Simulation summary

Task: estimate the r2SCAN meta-GGA result for an interstitial silver atom in monoclinic Li8Cd4InSn2SbTe16 (Pm, no. 6) (remark: with one Li atom pushed out of its site).
Answer: effective volume of one added silver atom 11.8 Å³

Task: estimate the r²SCAN+D4 result for monoclinic Cu2HfI6 (P21/c, no. 14).
Answer: theoretical band gap Eg 1.6 eV

When CuI (γ, F-43m) is measured, the band gap is 3.1 eV (direct).
Task: estimate the HSE06 hybrid DFT result for beta-copper(I) iodide (P-3m1, no. 164).
Answer: theoretical band gap Eg 3.0 eV

Task: estimate the r2SCAN meta-GGA result for monoclinic CaYAgHgO4 (P2/m, no. 10).
Answer: heat of formation -2.2 eV/atom

Task: estimate the r2SCAN meta-GGA result for interstitial He in Lu6Ta3C8 (P-31m).
Answer: M_tot(host cell + one He atom) − M_tot(host cell) -0.91 μB

Measurements on BiAsO4 (P21/c) find a volume of 13.35 Å³/atom (diffraction).
Q: What does DFT (PBEsol) give for monoclinic bismuth arsenate (P21/m, no. 11)?
A: The average volume per atom is 15 Å³/atom.

Task: estimate the r²SCAN+rVV10 result for the (0001) surface of K2Ba2O3 (R-3m).
Answer: ionisation potential from a semi-local functional 1.28 eV and semi-local DFT electron affinity (EA) -1.55 eV

Task: estimate the r2SCAN meta-GGA result for monoclinic CsRuIr2As3 (C2/m, no. 12).
Answer: bulk elastic modulus 40 GPa

Task: estimate the HSE06, as a correction to r²SCAN result for a (11-20) slab of rhombohedral Mg2ScTaO6 (R3, no. 146) (against: GaAs).
Answer: ionization energy (HSE06) 8.15 eV and depth of the HSE06 conduction band minimum below the vacuum level 2.04 eV

Q: What does r²SCAN+rVV10 give for CsK3AcBi3S8 (R-3m)?
A: The magnetic moment per atom is 0.0 μ_B/atom.

Task: estimate the r²SCAN+U result for the (001) surface of V3O5 (P2/c).
Answer: E_ads(H) on an anion -0.66 eV

Q: What does DD-RSH-CAM with spin-orbit coupling give for triclinic SbTe2F6 (P-1, no. 2)?
A: The theoretical DD-RSH-CAM minimum direct gap minus fundamental gap is 0.37 eV.

Task: estimate the r2SCAN meta-GGA result for a (0001) slab of hexagonal Ba3Ca2As3 (P63/mcm, no. 193) (remark: on (0001), N next to Ba and Ca, H to As and Ba).
Answer: dissociative chemisorption energy of NH3 with fragments on neighbouring sites at the r²SCAN level -0.83 eV

Q: What does r²SCAN+rVV10 give for the (100) surface of HgGa2S4 (I-4) (remark: about 0.4 eV less on a face of like energy)?
A: The ionisation potential from a semi-local functional is 7.05 eV and the semi-local DFT electron affinity (EA) is 4.90 eV.

Task: estimate the r2SCAN meta-GGA result for a neutral vacancy on the thallium sublattice in monoclinic TlScW2O8 (P2/c, no. 13) (in the thallium-rich limit).
Answer: energy of formation 3.0 eV

Task: estimate the r2SCAN meta-GGA result for orthorhombic V3Mo2O12 (Pbcn, no. 60).
Answer: calculated density 3.33 g/cm³, energy above the convex hull of competing phases 34 meV/atom, E_coh per atom 5.84 eV/atom and density of states at the Fermi level 0.21 per eV per atom

Task: estimate the r2SCAN meta-GGA result for a (210) slab of cubic VW (Fd-3m, no. 227).
Answer: surface formation energy 3.5 J/m^2

Q: What does HSE06 hybrid DFT give for monoclinic CuSc5Hf2Ta8O32 (P2, no. 3)?
A: The theoretical band gap Eg is 2.8 eV.

Task: estimate the r2SCAN meta-GGA result for VRu3Ir2 (Cmcm).
Answer: heat of formation -0.3 eV/atom

Task: estimate the r2SCAN meta-GGA result for a (110) slab of tetragonal K2ZnSiSe4 (I-42m, no. 121).
Answer: ionization potential 3.5 eV

Task: estimate the r2SCAN meta-GGA result for the (100) surface of Zr2W3Re (P4332).
Answer: work function 3.8 eV

Task: estimate the r²SCAN+rVV10 result for triclinic Au8RuSb7F48 (P-1, no. 2).
Answer: average volume per atom 15 Å³/atom

Task: estimate the r²SCAN+rVV10 result for monoclinic Cs2NdScS4 (P2/c, no. 13).
Answer: shear modulus G 28 GPa and tensile modulus 70 GPa

Task: estimate the QSGW with the vertex result for Ca2Sb (I4/mmm).
Answer: quasiparticle band gap from QSGW including vertex corrections 0.62 eV and vertex-corrected QSGW direct band gap 0.83 eV